First-principles data

## zincblende InSb (F-43m)
LDA results
average volume per atom: 33.5 Å³ per atom
expt.: volume = 33.85 Å³/atom (diffraction)

## α-Ta₃P
r²SCAN results
average volume per atom: 16.2 Å³ per atom
expt.: volume = 16.15 Å³/atom (diffraction)

## ScMo₂O₆ (P2₁/c)
r²SCAN results
average volume per atom: 11.3 Å³ per atom

## LiAg₇Al₈S₁₆ (I-4)
r²SCAN results
average volume per atom: 21.0 Å³ per atom